Calculated properties

CrPt4Ni3 [I4/mmm] / DFT-LDA / cell volume per atom: 12.6 Å³ per atom
GdRu2Si2 [I4/mmm] / LDA+U / net magnetic moment μ: 1.44 μB per atom [observed: saturation moment per atom 1.4 μB (ThCr2Si2-type tetragonal, forced ferromagnetic, single crystal, 5 K, magnetization)]